Computed values

1. Hf₅C₂N₃ (R3̄m, No. 166): PBE heat of formation -1.44 eV/atom
2. Ti2NbCN2 (P-3m1), (10-10) surface, 5.3 Å film: PBEsol work function Φ 3.96 eV
3. rhombohedral tungsten disulphide, two-dimensional (2D) nanosheet, 1 monolayer: LDA computed direct gap E_g,dir 1.906 eV [observed: bulk WS2 (3R, R3m): smallest direct gap = 2.06 eV (77 K, A exciton transition energy, exciton binding not added)]
4. NaLuO₂ (I4₁/amd, No. 141), (001) surface plane, 5.0 Å thick: HSE06 computed E_g 4.09 eV
5. PdNb₂S₃Se₃ (Cm, No. 8), two-dimensional (2D) nanosheet, 1 monolayer: PBE (remark: doubtful) work function Φ 5.33 eV
6. β′-CuZn, (110) surface plane, 12.3 Å thick: PBEsol work function Φ 4.74 eV
7. rock-salt BaTe (Fm-3m): MACE-MPA-0 (machine-learned potential) V/N 44.4 Å³/atom [observed: volume = 42.62 Å³/atom (diffraction)]
8. CoRuCu2Al8 (I4/mmm): PET-OMat-S (machine-learned potential) heat of formation -0.25 eV/atom
9. chalcopyrite ZGP (I4̄2d, No. 122), neutral P-on-Ge antisite, 32-atom cell, chemical potentials of the pure elements: r2SCAN formation energy 1.53 eV
10. MnVO₄ (Cmmm, No. 65), (100) surface plane, 12.6 Å thick: HSEsol maximum atom-resolved spin moment 2.635 μ_B
11. HfSSe (P3m1, No. 156), two-dimensional (2D) nanosheet, 1 monolayer: HSE06@PBE E_vac − E_CBM 4.61 eV
12. Mn (Fm-3m), neutral C interstitial, 27-atom cell, from the pure elements: optB88-vdW (remark: doubtful: it includes the strain energy of another functional's geometry) formation energy -0.25 eV
13. Mo2STe3 (P-3m1), Nb substituting for Mo (next to 6 Te), 1 in 12: rev-vdW-DF2 (remark: doubtful) total magnetization of the cell 0.183 μ_B, maximum atom-resolved spin moment 0.031 μ_B
14. InGaAsSb (P3m1): PBE D(E) averaged from about 0.2 eV below to about 0.2 eV above E_F 0.110 states/eV per atom
15. PdNiGe (Pmn2₁, No. 31), neutral Ge-on-Pd antisite (site 1 of 2), simulation box of 24 atoms: PBE D(E) averaged from about 0.4 eV below to about 0.4 eV above E_F 0.430 states/eV per atom
16. ordered Mg₀.₅Zn₀.₅Se (R3m, No. 160): PET-OMAD-S+D3(BJ) (machine-learned potential) modulus of rigidity (Hill average) 18.38 GPa, isotropic Young's modulus in the Voigt–Reuss–Hill (VRH) scheme 49.80 GPa, elastic tensor component C11 87.57 GPa, elastic tensor component C12 44.20 GPa, elastic tensor component C13 38.85 GPa, elastic tensor component C33 97.08 GPa